PBE+D3(BJ) gives ε-indium monoselenide a min. optical phonon freq. at Γ (imag. as negative) of 14.92 cm⁻¹.
PBE gives calcium manganese germanide (Ca4Mn5Ge6) (#36) a cell volume per atom of 20.9 Å³/atom.
GW (G₀W₀@PBE) gives Ge4SSe2Te (#6) (+2% isotropic strain within the (001) plane) a calculated smallest direct gap of 1.111 eV.
MACE-MPA-0 (machine-learned potential) predicts that lanthanum yttrium scandium oxide (LaYSc2O6) (#225) has an arithmetic mean of the Voigt and Reuss shear moduli of 91.59 GPa, an aggregate Young's modulus Y (VRH) of 231.6 GPa, a C11 of 341.0 GPa, a C12 of 74.85 GPa and a C44 of 71.04 GPa.
SevenNet-0 (machine-learned potential) gives hafnium molybdenum nitride (HfMoN2) (#187) a cell volume per atom of 10.6 Å³/atom.
MACE-MPA-0 (machine-learned potential) predicts that Rb2FBr (P4/mbm) (+0.5% uniaxial strain along [100]) has an E(ε) − E(0) of 0.067 meV/atom and a uniaxial stress σ (positive in tension) of 0.135 GPa.
RPBE predicts that L12 Pd3Au (Pm-3m) (remark: without LO-TO splitting) has a maximum zone-center phonon frequency (no LO-TO splitting) of 181 cm⁻¹.
PBEsol predicts that cubic CsPbF3 (Pm-3m) has a density of 5.938 g/cm³, a mean nearest-neighbor separation of 2.602 Å, an a of 4.807 Å and an average nearest-neighbor distance at the 2-coordinate F site of 2.403 Å. In the lab, it shows a density of 6 g/cm³ and a = 4.8 Å.